Computed values

At the r2SCAN meta-GGA level, NiSi2P3 (Imm2) (uniaxial strain ε = +3% along [001]) shows a volume of 17.3 Å³/atom.

According to PBEsol+D3, CsMgZn3As3 (Pmm2) has a volume of 22.7 Å³/atom.

According to HSE06 hybrid DFT, chalcopyrite CuGaS2 (I-42d) (-3% uniaxial strain along [110]) has a volume of 18.6 Å³/atom. Experiment gives unstrained CuGaS2 (I-42d) a volume of 18.72 Å³/atom (diffraction).

According to PET-OMat-S+D3(BJ) (machine-learned potential), S (P-1) (under 1.5 GPa pressure) has a volume of 23.1 Å³/atom. When S (Fddd) at ambient pressure is measured, the volume is 25.78 Å³/atom (diffraction).

At the DFT (PBEsol) level, Ni6RhCo (P4/mmm) shows a volume of 10.9 Å³/atom.

According to rev-vdW-DF2, GaN (Fmm2) has a volume of 13.8 Å³/atom. Measurements on GaN (P63mc) find a volume of 11.52 Å³/atom (diffraction).

At the r2SCAN meta-GGA level, FePt3Ni12 (P4/mmm) (under 4 GPa pressure) shows a volume of 11.4 Å³/atom.

According to r2SCAN meta-GGA, SrHg5P4 (P-3m1) has a volume of 23.6 Å³/atom.

At the r2SCAN meta-GGA level, Sr2Al2O5 (Immm) shows a volume of 19.9 Å³/atom.

According to MACE-MPA-0 (machine-learned potential), Sc12AlSn3 (P4/mmm) has a volume of 23.0 Å³/atom.

At the TM level, Fe3Ge (Pm-3m) (+1% isotropic strain within the (001) plane) shows a volume of 11.7 Å³/atom. Measurements on unstrained Fe3Ge (P63/mmc) find a volume of 12.21 Å³/atom (diffraction).

According to PET-OMAD-S (machine-learned potential), ZrGe2 (P4/nmm) has a volume of 18.5 Å³/atom. In experiments on ZrGe2 (Cmcm), the volume is 17.78 Å³/atom (diffraction).

At the rVV10 level, C40H60N2O6 (P-1) shows a volume of 7.9 Å³/atom. When C40H60N2O6 (P-1) is measured, the volume is 8.25 Å³/atom (120 K, diffraction).

According to r2SCAN meta-GGA, Fe14CoCd (Cmmm) has a volume of 12.2 Å³/atom.

According to r2SCAN meta-GGA, GdPtPO (P4/nmm) has a volume of 16.5 Å³/atom.

According to DFT (PBEsol), BaRh3Ge2 (P6/mmm) has a volume of 17.9 Å³/atom.

According to EAM (force field), Co5Pd2Ni (R3m) has a volume of 12.3 Å³/atom.

According to DFT (PBEsol), Mg2Cd2Zn3S7 (Cm) has a volume of 21.6 Å³/atom.

According to PET-MAD-S 1.6 (machine-learned potential), Ti3TaAl2N2 (P-3m1) has a volume of 13.3 Å³/atom.

According to DFT (PBEsol), NbWTi2O8 (C222) has a volume of 11.2 Å³/atom.

According to HSE06 hybrid DFT, PtAl4Pb (P4/mmm) has a volume of 20.3 Å³/atom.

According to r2SCAN meta-GGA, NaAu3ZrSe2S2 (Cmm2) (remark: doubtful: two programs disagree under PBEsol) has a volume of 25.4 Å³/atom.

At the HSE06+D3 level, AsS (C2/c) (under 6 GPa pressure) shows a volume of 20.2 Å³/atom. Measurements on AsS (C2/c) at ambient pressure find a volume of 25.08 Å³/atom (diffraction).

At the r2SCAN+D3(BJ) level, RbCl2 (I4/mmm) (+1.5% isotropic strain within the (110) plane) shows a volume of 34.8 Å³/atom.